crystal  space group  system  method  remark  computed electronic band gap [eV]  lab value
bismuth oxyselenide (Bi₂O₂Se)  I4/mmm, tetragonal  -  GGA-PBE  -  0.5  -
GeO₄Sn  P2₁/c, monoclinic  -  HSE06@PBE  -  2.8  -
GeSc₂SeTe₃  Imm2, orthorhombic  -3.6% biaxial strain in the (001) plane  GGA-PBE  doubtful: the gap is so narrow that the bands may be crossed or inverted  0.1  -
S₂SeSn₄Te  Pmmm, orthorhombic  on the lattice of Pb4S2SeTe  r²SCAN  -  0.0  -
Hf₄S₇Se  -  ultrathin sheet  HSE06@PBE  -  1.9  -
indium(II) telluride (InTe)  -  ultrathin sheet  LDA  -  1.7  -
caesium auride (CsAu)  Pm3̄m, cubic  -2.25% uniaxial strain along [111], other dimensions held  LDA  -  0.6  unstrained CsAu (Pm-3m): band gap = 2.5 eV
TiMoSe4  Pmma  -  LDA  -  0.0  -
zircon-type lanthanum(III) phosphate  -  -  GGA-PBE  -  4.7  LaPO4 (P21/c): band gap = 8.7 eV
AlN₂Y  P3m1, trigonal  -  HSEsol  -  2.9  -
Mo₂SSe₂Te  P3m1, trigonal  P3m1 order with 8% unlike pairs  r2SCAN+rVV10  -  0.6  -
hafnium zirconate (HfZrO₄)  P4̄m2, tetragonal  -3% biaxial strain in the (100) plane  GW (G0W0 from PBE)  -  5.7  -
Al₆IrRh  P6̄m2, hexagonal  on the lattice of IrRhCu6  GGA-PBEsol  -  0.0  -
InAlN2  P3m1  +2% uniaxial strain along [0001]  HSE06@PBE  -  1.7  Al0.5In0.5N (alloy, wurtzite, P63mc): optical gap = 2.56 eV (film, sputtered on sapphire, degenerate n-type 10^20-10^21 cm-3, Burstein-Moss shifted)
Hg2TiMnO6  P4/mmm  -  GGA-PBE  -  0.0  -
In₂MgPSb  P6₃mc, hexagonal  -  LAK  -  0.0  -
oxovanadium(V) phosphate (VPO₅)  C2/m, monoclinic  +4.5% shear strain between [010] and [100]  HSE  -  3.3  -
alpha-chromic oxide  -  -  HSE  -  4.4  band gap = 3.3 eV (mostly optical)
SiAs2O7  P63/m  -  GGA-PBEsol  -  3.1  -
Bi3Te2S  P-3m1  -1.6% biaxial strain in the (0001) plane  HSE  doubtful: the gap is so narrow that the bands may be crossed or inverted  0.1  -
AlInSb₂  P4̄m2, tetragonal  -  GW (G0W0 from LDA)  -  1.0  -
AlCu₂GaO₄  P3̄m1, trigonal  -  PBE0  -  3.6  CuAl0.5Ga0.5O2 (alloy, R-3m): band gap = 2.84 eV (optical absorption)
GeSb2Se2Te2  -  sheet  HSE  doubtful: the step to a band edge, which was taken from another method's bands, may not hold here  0.9  -
NaHSO4  P21/c  -  HSE06@PBE  -  7.8  -